First-principles data

HgCdZn2S3Se [#6] / vdW-DF3-opt2 / harmonic mean of the directional hole effective masses 0.161 m_e / mixing energy relative to Cd3HgS3Se and Zn3HgS3Se in the Pm structure -5.832 meV atom⁻¹
skippenite (Bi2Se2Te), (0001) plane strained biaxially by -0.75% / PET-OMat-S+D3(BJ) (machine-learned potential) (remark: without LO-TO splitting) / highest Γ-point phonon frequency 168 1/cm; vs measured: unstrained Bi2Se2Te (rhombohedral tetradymite-type, R-3m): highest zone-centre phonon 159 cm⁻¹ (300 K, polarised micro-Raman)
SrCO3 [#160] / hybrid DFT (HSE06) / calculated band gap Eg 6.3 eV
Ni4Co4AsP3 [#107], under 10 GPa / hybrid DFT (HSE06) / mean atomic volume 11 Å^3/atom
B2NAs [#115] / PET-MAD-S 1.6 (machine-learned potential) / mean atomic volume 10 Å^3/atom
MnPrSi [#129], in the PrRhSi lattice / hybrid DFT (HSE06) / electronic density of states near the Fermi level (within about 0.2 eV) 0.447 states/eV per atom / spin polarization ratio near the Fermi energy -42.63 % / maximum local spin moment 3.536 μB; vs measured: unstrained MnPrSi (Pmmn): ordered moment 2.86 μB (for Mn, 2 K, neutron powder diffraction)
Sc3As2S [#71], (100) plane strained biaxially by -2% / hybrid DFT (HSE06) / calculated band gap Eg 0.0 eV
VPt3 [Pm-3m], +3% uniaxial strain along [001] / DFT (LDA) / lowest zone-center optical phonon frequency (negative if imaginary) 95.56 1/cm
GaIn4P4Sb [#44], under 6 GPa / DFT (r2SCAN) (remark: without LO-TO splitting) / highest Γ-point phonon frequency 360 1/cm
double perovskite WMnBa2O6 / PBEsol+U+SOC (remark: not the ground state) / maximum local spin moment 4.586 μB / highest atom-resolved orbital moment mL in absolute value 0.006 μB; vs measured: ordered moment 4.5 μB (for Mn, give or take 0.1, at 2 K, by neutron diffraction, on a powder)
B4N3P [P3m1] / r2SCAN-L / electronic density of states near the Fermi level (within about 0.2 eV) 0.032 states/eV per atom
HfBaS3 [#167] / MS1 (remark: doubtful) / harmonic mean of the directional hole effective masses 0.382 m_e
Ga3In2P3TeSe2 [#25] / DFT (LDA) / calculated band gap Eg 0.0 eV
Mn4Fe2GeSi [P-4m2] / DFT (r2SCAN) (remark: doubtful) / unit-cell parameter a 4.057 Å / c-axis length 5.758 Å / ρ 7.574 g/cm3 / average nearest-neighbour interatomic distance 2.479 Å / shortest center-to-vertex distance in the Fe coordination polyhedron 2.472 Å / longest center-to-vertex distance in the Fe coordination polyhedron 2.934 Å
InZnTi4C2 [#187] / PET-OMAD-S (machine-learned potential) / bulk modulus K 126 GPa
InCdPS [#160] / DFT-PBEsol / formation energy per atom -0.4 eV atom⁻¹
LiMgBO3 [P-1] / r2SCAN+D3(BJ)-ATM / conduction-band effective mass 0.52 m_e
hcp Ru [P63/mmc] / GFN1-xTB (tight binding) / mean atomic volume 14 Å^3/atom; vs measured: volume 13.55 Å³/atom (diffraction)
Hf2N2Se [#194] / DFT (r2SCAN) (remark: without LO-TO splitting) / highest Γ-point phonon frequency 645 1/cm
InAgZr2 [#65], in the Zr2ZnIn lattice / hybrid DFT (HSE06) / electronic density of states near the Fermi level (within about 0.2 eV) 0.748 states/eV per atom / mean Fermi speed 4.577 10⁵ m/s
NbInO4 [#65] / MVS / calculated smallest direct gap 2.793 eV
Ga2CuHf [#123], in the TaCuGa2 lattice / DFT (r2SCAN) / electronic density of states near the Fermi level (within about 0.2 eV) 0.281 states/eV per atom / mean Fermi speed 7.290 10⁵ m/s / direction-averaged ωp 5.518 eV / unscreened plasma energy in the basal plane 5.167 eV / intraband plasma frequency ωp (E ∥ c) 6.160 eV / product of resistivity and electron mean free path, averaged over directions 13.79 10⁻¹⁶ Ω m²
Cu2AgSbO4 [#121] / hybrid DFT (HSE06) / calculated smallest direct gap 0.209 eV
AgPt5 [#123] / MACE-MPA-0 (machine-learned potential) / formation energy per atom 0.0 eV atom⁻¹
In3AlMg2O8 [#166] / DFT (r2SCAN) / harmonic mean of the directional hole effective masses 1.349 m_e
SnHgF6 [#148] / DFT (r2SCAN) (remark: without LO-TO splitting) / highest Γ-point phonon frequency 589 1/cm
GaCuMo2 [#47] / DFT-PBEsol / mean atomic volume 14 Å^3/atom
Ga2MgSiN4 [#121], (001) plane strained biaxially by +1.5% / GW (G₀W₀@r2SCAN) / calculated band gap Eg 4.4 eV
AlCu3S4 [#121], ε = +2.25% along [001], all other strain components zero / hybrid DFT (HSE06) / calculated band gap Eg 0.0 eV
InScDy2O [#123] / DFT-PBEsol / net magnetization 1.8 μ_B/atom
Ni4ZrTi2Sb4 [#121], under +4.5% shear between [100] and [001] / hybrid DFT (HSE06) / lowest zone-center optical phonon frequency (negative if imaginary) 102.4 1/cm
Mo2W [#129] / DFT-PBEsol / direction-averaged ωp 8.004 eV / unscreened plasma energy in the basal plane 8.042 eV / intraband plasma frequency ωp (E ∥ c) 7.928 eV / product of resistivity and electron mean free path, averaged over directions 6.863 10⁻¹⁶ Ω m² / basal-plane ρλ 6.946 10⁻¹⁶ Ω m² / ρλ along the c-axis 6.703 10⁻¹⁶ Ω m²